## α-AlPO₄, shear strain of +6.75% between the [0001] and [112̄0] directions
GGA-PBE results
mean NN distance: 1.571 angstrom
shortest P–neighbor distance in the first coordination shell: 1.530 angstrom
distance from phosphorus to the furthest atom in its first coordination sphere: 1.545 angstrom

## AlNbAs2Cl2, sheet, on the lattice of AlNbAs2Br2
GGA-PBEsol results
mean NN distance: 2.469 angstrom
geometric thickness (center to center of the outermost atoms): 3.178 angstrom
mean first-shell distance ⟨R⟩ for the Cl site: 2.554 angstrom

## MgPb₃O₄ (I4mm), (001) biaxial strain, ε∥ = +2.25%, ε⊥ = 0
rev-vdW-DF2 results
mean NN distance: 2.160 angstrom
shortest Pb–neighbor distance in the first coordination shell: 2.363 angstrom
distance from lead to the furthest atom in its first coordination sphere: 2.380 angstrom

## MgTl₂As₂ (R3̄m), in the unit cell of MgAl₂As₂
GGA-PBE results
mean NN distance: 2.649 angstrom
average Tl-site bond length (4 nearest neighbors): 2.679 angstrom

## 2H-AgAlO₂, (0001) biaxial strain, ε∥ = +4.5%, ε⊥ = 0
GGA-PBEsol results
mean NN distance: 2.008 angstrom
shortest Al–neighbor distance in the first coordination shell: 1.975 angstrom
distance from aluminum to the furthest atom in its first coordination sphere: 1.975 angstrom

## NbWS4, sheet, +3% biaxial strain in its plane
GGA-PBE results
mean NN distance: 2.451 angstrom
geometric thickness (center to center of the outermost atoms): 3.069 angstrom
shortest Nb–neighbor distance in the first coordination shell: 2.484 angstrom
distance from niobium to the furthest atom in its first coordination sphere: 2.522 angstrom

## AlVTe4, sheet, -0.8% biaxial strain in its plane
GGA-PBEsol results
mean NN distance: 2.706 angstrom
geometric thickness (center to center of the outermost atoms): 3.531 angstrom
shortest V–neighbor distance in the first coordination shell: 2.667 angstrom
distance from vanadium to the furthest atom in its first coordination sphere: 2.735 angstrom

## Sr₃HfTi₂O₉ (P4/mmm), shear strain of +6.75% between the [100] and [001] directions
GGA-PBE results
remark: doubtful: the cell may not be fully relaxed
mean NN distance: 2.121 angstrom

## Fe2Co2MnNi (P4/mmm), on the lattice of Fe2Co2PtNi
GGA-PBE results
mean NN distance: 2.485 angstrom
average Mn-site bond length (14 nearest neighbors): 2.701 angstrom

## Ga₄PAsSb₂ (R3m), in the unit cell of In₄PAsSb₂
GGA-PBEsol results
mean NN distance: 2.641 angstrom
average Ga-site bond length (4 nearest neighbors): 2.712 angstrom

## hcp Re (P63/mmc), +3% biaxial strain in the (11-20) plane, other dimensions held
GGA-PBE results
mean NN distance: 2.775 angstrom
shortest Re–neighbor distance in the first coordination shell: 2.775 angstrom
distance from rhenium to the furthest atom in its first coordination sphere: 2.837 angstrom

## HfWO₄ (Pc), (001) biaxial strain, ε∥ = +1%, ε⊥ = 0
GGA-PBE results
mean NN distance: 2.071 angstrom
shortest W–neighbor distance in the first coordination shell: 1.996 angstrom
distance from tungsten to the furthest atom in its first coordination sphere: 2.190 angstrom

## ordered NaCl₀.₅Br₀.₅ (R3̄m), (101̄0) biaxial strain, ε∥ = +2%, ε⊥ = 0
GGA-PBE results
mean NN distance: 2.922 angstrom
shortest Br–neighbor distance in the first coordination shell: 3.000 angstrom
distance from bromine to the furthest atom in its first coordination sphere: 3.024 angstrom

## InAlGa2As2Bi2 (Pm), on the lattice of InAlGa2As2Sb2
GGA-PBEsol results
mean NN distance: 2.515 angstrom
average Bi-site bond length (4 nearest neighbors): 2.717 angstrom

## Pt₃Mg₃ZnSn (Pmm2), in the unit cell of Pt₃Cd₃ZnSn
LDA results
mean NN distance: 2.755 angstrom
average Mg-site bond length (12 nearest neighbors): 2.882 angstrom

## TaWS₄ (Cm), uniaxial ε_[100] = +3.6%, ε⊥ = 0
PBE+D3(BJ) results
mean NN distance: 2.431 angstrom
shortest W–neighbor distance in the first coordination shell: 2.410 angstrom
distance from tungsten to the furthest atom in its first coordination sphere: 2.430 angstrom

## CsCl-type LiAg (Pm-3m)
GGA-PBEsol results
mean NN distance: 2.693 angstrom
a: 3.109 angstrom
average Li-site bond length (8 nearest neighbors): 2.693 angstrom
experimental value: a = 3.168 Å (X-ray diffraction)

## Bi2SiO5 (Cmc21), +1.2% shear strain between [001] and [100]
GGA-PBE results
mean NN distance: 1.916 angstrom
shortest O–neighbor distance in the first coordination shell: 1.622 angstrom
distance from oxygen to the furthest atom in its first coordination sphere: 2.319 angstrom

## InGa₂Al₃N₆ (Cm), uniaxial ε_[100] = +3%, ε⊥ = 0
GGA-PBEsol results
mean NN distance: 1.937 angstrom
shortest Ga–neighbor distance in the first coordination shell: 1.969 angstrom
distance from gallium to the furthest atom in its first coordination sphere: 2.002 angstrom

## HfZr₃C₃N (R3m), (0001) biaxial strain, ε∥ = +2.4%, ε⊥ = 0
r²SCAN results
mean NN distance: 2.342 angstrom
shortest N–neighbor distance in the first coordination shell: 2.391 angstrom
distance from nitrogen to the furthest atom in its first coordination sphere: 2.396 angstrom

## ordered Si₀.₅Ge₀.₅ (R3m), (112̄0) biaxial strain, ε∥ = -3%, ε⊥ = 0
GGA-PBEsol results
mean NN distance: 2.328 angstrom
shortest Ge–neighbor distance in the first coordination shell: 2.335 angstrom
distance from germanium to the furthest atom in its first coordination sphere: 2.397 angstrom

## Sc₂In₂AlN₅ (C2/m), uniaxial ε_[010] = +1.5%, ε⊥ = 0
r²SCAN results
mean NN distance: 2.185 angstrom
shortest In–neighbor distance in the first coordination shell: 2.226 angstrom
distance from indium to the furthest atom in its first coordination sphere: 2.409 angstrom

## ordered Hg₀.₇₅Cd₀.₂₅ (P6₃/mmc), in the unit cell of Ag₃Cd
GGA-PBE results
mean NN distance: 2.947 angstrom
average Hg-site bond length (12 nearest neighbors): 2.968 angstrom

## SnSSe (P3m1), on the lattice of PtSSe
PBE+D3(BJ) results
mean NN distance: 2.565 angstrom
average Sn-site bond length (6 nearest neighbors): 2.572 angstrom

## Cd4SeTe3 (P-4m2), on the lattice of Hg4SeTe3
GGA-PBEsol results
mean NN distance: 2.768 angstrom
average Cd-site bond length (4 nearest neighbors): 2.784 angstrom

## Zn₂SO (Cm), shear strain of +1.5% between the [001] and [100] directions
GGA-PBEsol results
mean NN distance: 2.063 angstrom
shortest Zn–neighbor distance in the first coordination shell: 1.960 angstrom
distance from zinc to the furthest atom in its first coordination sphere: 2.026 angstrom

## WSnSe₄, 2D slab
LDA results
mean NN distance: 2.543 angstrom
geometric thickness (center to center of the outermost atoms): 3.079 angstrom
a: 3.495 angstrom
b: 6.785 angstrom
average W-site bond length (6 nearest neighbors): 2.521 angstrom

## Sn2GeSi (Pm), +2.4% shear strain between [010] and [100]
GGA-PBE results
mean NN distance: 2.548 angstrom
shortest Sn–neighbor distance in the first coordination shell: 2.616 angstrom
distance from tin to the furthest atom in its first coordination sphere: 2.893 angstrom

## ZrSnN₂Cl₂, 2D slab, biaxial in-plane strain ε = +1%
GGA-PBEsol results
mean NN distance: 2.313 angstrom
geometric thickness (center to center of the outermost atoms): 6.365 angstrom
shortest N–neighbor distance in the first coordination shell: 2.102 angstrom
distance from nitrogen to the furthest atom in its first coordination sphere: 2.286 angstrom

## MgCo₇O₈ (P3m1), uniaxial ε_[0001] = +1.5%, ε⊥ = 0
GGA-PBE results
remark: not the ground state
mean NN distance: 1.978 angstrom
shortest Co–neighbor distance in the first coordination shell: 1.973 angstrom
distance from cobalt to the furthest atom in its first coordination sphere: 2.015 angstrom

## GeSi₄C₄Sn (Imm2), (001) biaxial strain, ε∥ = +2%, ε⊥ = 0
GGA-PBE results
mean NN distance: 2.016 angstrom
shortest Si–neighbor distance in the first coordination shell: 1.894 angstrom
distance from silicon to the furthest atom in its first coordination sphere: 1.979 angstrom

## NbMoAs₂ (P6̄m2), shear strain of +1.2% between the [11̄00] and [112̄0] directions
GGA-PBEsol results
mean NN distance: 2.589 angstrom
shortest As–neighbor distance in the first coordination shell: 2.561 angstrom
distance from arsenic to the furthest atom in its first coordination sphere: 2.688 angstrom